DFT results

PET-OMat-S (machine-learned potential) predicts that BaLaAl₂O₆ [P4/mmm, no. 123] has a compression modulus of 164 GPa.
r2SCAN+D3(BJ) gives As₂Te₅ [C2/m, no. 12] (biaxially strained by -1% in the (100) plane) a volume per atom of 31.7 Å^3/atom.
revM11 predicts that Ru2As2TeSe [P-1] (on the lattice of Fe2As2TeSe) has a calculated minimum direct band gap of 6.611 eV.
DD-r2SCANH predicts that Na2Ba2UO2S4 [P-1] (+3% biaxial strain in the (001) plane) has a calculated band-gap energy of 3.23 eV.
DFT-PBEsol predicts that Pb3SeTe2 [P-3m1] has a VRH shear modulus G of 28.06 GPa, a Young's modulus E in the Hill approximation of 70.39 GPa, a polycrystalline Poisson's ratio ν (Hill average) of 0.254, a v_L (polycrystal) of 3.192 km s⁻¹ and a shear sound speed (polycrystalline) of 1.832 km s⁻¹.
hybrid DFT (HSE06) gives PtAg₂CuIn₂ [P3m1, no. 156] a DOS within ~0.2 eV of E_F of 0.215 states/eV per atom.
DD-r2SCANH gives Mg2SbAs3 [Cmc21] a calculated band-gap energy of 1.11 eV.
MACE-MPA-0 (machine-learned potential) gives Sc₄RhPt₂Pd [R3̄m, no. 166] a VRH shear modulus G of 39.76 GPa, a Young's modulus E in the Hill approximation of 107.9 GPa, an elastic constant C11 of 185.9 GPa, an elastic constant C12 of 100.9 GPa, an elastic constant C13 of 91.20 GPa and an elastic constant C33 of 197.9 GPa.
r2SCAN+D3(BJ) predicts that AgI4 [C2/m] has a mean distance d_avg of the 2 nearest atoms from the I site of 2.853 Å.
DFT (r2SCAN) gives ZrV6Mn2 [C2/m] a Debye temperature derived from elastic moduli of 363.2 K.
MACE-MPA-0 (machine-learned potential) gives Cu₅Al₇ [Amm2, no. 38] a compression modulus of 102 GPa.
DFT-PBEsol gives Sc₂NiAlO₆ [R3, no. 146] a total magnetic moment per atom of 0.10 μ_B/atom.
PET-OMat-S (machine-learned potential) gives PdNi₂AuIn₂ [Cmmm, no. 65] a VRH shear modulus G of 34.78 GPa, a Young's modulus E in the Hill approximation of 93.99 GPa, a polycrystalline Poisson's ratio ν (Hill average) of 0.351, a v_L (polycrystal) of 3.930 km s⁻¹, a shear sound speed (polycrystalline) of 1.881 km s⁻¹ and a Debye temperature derived from elastic moduli of 238.9 K.
hybrid DFT (HSE06) predicts that La4SnPTe2 [P2/m] has an E_f of -1.64 eV atom⁻¹.
DFT (r2SCAN) predicts that Ti₆CSe₂ [C2/m, no. 12] (biaxially strained by -3.6% in the (001) plane) has a lattice parameter a of 9.844 Å, a b-axis length of 3.185 Å, a unit-cell parameter c of 8.211 Å, a volumetric mass density of 5.898 g/cm³, a mean NN distance of 2.301 Å and a d_min(Ti–first shell) of 2.098 Å.
DFT (r2SCAN) gives Ni₃Co₄Ga [P4/mmm, no. 123] a calculated band-gap energy of 0.00 eV.
hybrid DFT (HSE06) predicts that Pb3SSe2 [C2/m] (C2/m order) has a calculated band-gap energy of 0.84 eV.
DFT (r2SCAN) predicts that cubic PbTiO₃ has a volume per atom of 12.2 Å^3/atom. Experiment gives PbTiO3 (P4mm) a volume of 12.63 Å³/atom (diffraction).
PBE0 gives CaO (-2.4% uniaxial deformation along [110]) a calculated minimum direct band gap of 6.400 eV. In the lab, unstrained CaO (Fm-3m) shows a smallest direct gap of 7.08 eV (assigned to Γ though others put the least direct gap at X, at an unstated temperature).
r2SCAN+D3(BJ) gives ordered MoS₀.₅Se₁.₅ [P3m1, no. 156] a volume per atom of 19.8 Å^3/atom.
DFT-PBEsol gives Ga₂O₃ [Pbcn, no. 60] a volume per atom of 9.5 Å^3/atom. Measurements on Ga2O3 (C2/m) find a volume of 10.44 Å³/atom (273 K, diffraction).
hybrid DFT (HSE06) predicts that In3Al2P3Sb2 [Imm2] has a calculated minimum direct band gap of 1.162 eV and a median optical excitation energy of 4.451 eV.
HSE06+D3 gives C₆N₄ [Pm3̄m, no. 221] a volumetric mass density of 3.320 g/cm³, a mean NN distance of 1.422 Å, a lattice parameter a of 5.041 Å and a shortest C–X distance (X any atom) of 1.422 Å.
DFT (r2SCAN) predicts that Sc₃CuSiS₇ [P6₃, no. 173] (+3.38% shear, axes [11̄00] and [112̄0]) has a strain-induced change in total energy of 2.544 meV/atom and a shearing stress of 1.292 GPa.